- Cs8Mg3Sn(SeO4)8·24H2O (space group P-1, no. 2): DFT (r2SCAN) volume 12.6 Å³/atom
- Ga3Ge (space group Fm-3m): DFT (r2SCAN) volume 18.4 Å³/atom
- NiSn (space group P63/mmc): DFT (r2SCAN) volume 17.0 Å³/atom; vs experiment: volume 18.18 Å³/atom (diffraction)
- LaMg6Sn2 (space group P4/mmm, no. 123): DFT (r2SCAN) volume 24.9 Å³/atom
- A-site-ordered perovskite CaCu3V4O12: DFT (r2SCAN) volume 9.6 Å³/atom; vs experiment: volume 9.66 Å³/atom (diffraction)
- Laves phase CsBi2: r²SCAN+rVV10 volume 37.9 Å³/atom
- Li2Mg3Si2 (space group R3m): DFT (r2SCAN) volume 18.3 Å³/atom
- Mg8Sc15SbO32 (space group R-3m, no. 166): r²SCAN0 volume 12.0 Å³/atom